* Ta2O5 (Cmmm), +0.8% uniaxial strain along [100]: PET-MAD-S 1.6+D3(BJ) (machine-learned potential) volume per atom 13.8 Å^3/atom [measured: unstrained Ta2O5 (Pmmm): volume 12.73 Å³/atom (diffraction)]
* monoclinic Cd₄S₃Te (Cm): PET-MAD-S 1.6 (machine-learned potential) volume per atom 27.6 Å^3/atom
* rhombohedral Al₇BP₈ (R3m): GFN1-xTB (tight binding) volume per atom 20.3 Å^3/atom
* tetragonal BClN₂Sn (I4̄m2): DFT (PBEsol) volume per atom 13.4 Å^3/atom
* cubic STaTe (F4̄3m): DFT (PBEsol) volume per atom 23.7 Å^3/atom
* TaGe (F-43m): r2SCAN meta-GGA volume per atom 24.6 Å^3/atom
* hexagonal MoN₂Ti (P6₃/mmc), +1% biaxial strain parallel to (0001): DFT (PBEsol) volume per atom 9.8 Å^3/atom
* monoclinic S₅Se₃Sn₄ (Cm), ordered Cm structure with 33% unlike-atom pairs: PBE+D3(BJ) volume per atom 23.7 Å^3/atom
* anatase (titanium(IV) oxide), -2.4% uniaxial strain parallel to [001]: DFT (PBEsol) volume per atom 11.2 Å^3/atom [measured: unstrained TiO2 (I41/amd): volume 11.17 Å³/atom (diffraction)]
* rhodplumsite (Pb₂Rh₃S₂): MACE-MPA-0 (machine-learned potential) volume per atom 19.4 Å^3/atom
* Nb3Zn (Pmm2): SevenNet-l3i5 (machine-learned potential) volume per atom 17.7 Å^3/atom
* orthorhombic Ba₃O₉SnTi₂ (Amm2): rigid-ion Morse (force field) (remark: doubtful) volume per atom 13.2 Å^3/atom
* orthorhombic Nb₂Pd₃Se₈ (Pbam), +1% biaxial strain parallel to (001): r2SCAN meta-GGA volume per atom 23.8 Å^3/atom
* trigonal AlGa₃N₄ (P3m1), -2.25% uniaxial strain parallel to [112̄0]: r2SCAN meta-GGA volume per atom 11.0 Å^3/atom
* tetragonal CaO₄SrV (I4mm), -2.4% uniaxial strain parallel to [001]: DFT (PBEsol) volume per atom 12.1 Å^3/atom
* orthorhombic HfN₄Ti₂Zr (Pmmm), +0.8% biaxial strain parallel to (010): DFT (PBE) volume per atom 11.0 Å^3/atom
* tetragonal Ba₂O₆TaTi (P4/mmm): PW91 volume per atom 13.6 Å^3/atom
* VNbN2 (P3m1), at 1.5 GPa: DFT (PBE) volume per atom 11.9 Å^3/atom
* monoclinic BiHf₂LiO₆ (C2/m), -0.8% biaxial strain parallel to (001): DFT (PBE) volume per atom 15.3 Å^3/atom
* elemental ruthenium, -2.4% biaxial strain parallel to (112̄0): MACE-MPA-0 (machine-learned potential) volume per atom 13.4 Å^3/atom [measured: unstrained Ru (P63/mmc): volume 13.57 Å³/atom (diffraction)]
* orthorhombic Al₂CoCu (Cmme), +1.5% biaxial strain parallel to (001): DFT (PBE) volume per atom 12.8 Å^3/atom
* ScAlO3 (R32), -0.75% biaxial strain in the (10-10) plane: PET-OMAD-S (machine-learned potential) volume per atom 10.0 Å^3/atom [measured: unstrained ScAlO3 (Pnma): volume 9.30 Å³/atom (293 K, diffraction)]
* B2 NiMn (Pm-3m), -4.5% uniaxial strain along [111]: MACE-MPA-0 (machine-learned potential) volume per atom 12.3 Å^3/atom [measured: unstrained NiMn (Pm-3m): volume 13.23 Å³/atom (diffraction)]
* orthorhombic indium(II) sulfide (Pnnm): DFT (PBEsol) volume per atom 23.0 Å^3/atom [measured: volume 23.29 Å³/atom (diffraction)]
* famatinite Cu3SbS4 (I-42m): PET-OMAD-S (machine-learned potential) volume per atom 18.9 Å^3/atom [measured: volume 19.49 Å³/atom (diffraction)]
* SbAs (P21/m): MACE-MPA-0 (machine-learned potential) (remark: doubtful: it relaxed to a cell whose proportions differ from the given one's by over 8%) volume per atom 28.2 Å^3/atom [measured: SbAs (R-3m): volume 25.35 Å³/atom (diffraction)]
* tetragonal Ag₂CaHfSn₄ (P4/mmm), -1.5% uniaxial strain parallel to [110]: PET-OMat-S (machine-learned potential) volume per atom 23.0 Å^3/atom
* Nb4VC2N3 (P-6m2): PET-MAD-S 1.6 (machine-learned potential) volume per atom 10.7 Å^3/atom
* monoclinic CoNi₂RuSi₈ (Cm), +3% uniaxial strain parallel to [100]: DFT (PBEsol) volume per atom 13.4 Å^3/atom
* chalcopyrite magnesium silicon nitride: SevenNet-l3i5 (machine-learned potential) volume per atom 10.8 Å^3/atom
* orthorhombic Mg₂O₅Zn₃ (Imm2): PET-OMAD-S (machine-learned potential) volume per atom 11.9 Å^3/atom
* tetragonal BaMnSn₂ (I4/mmm): DFT (PBEsol) volume per atom 29.3 Å^3/atom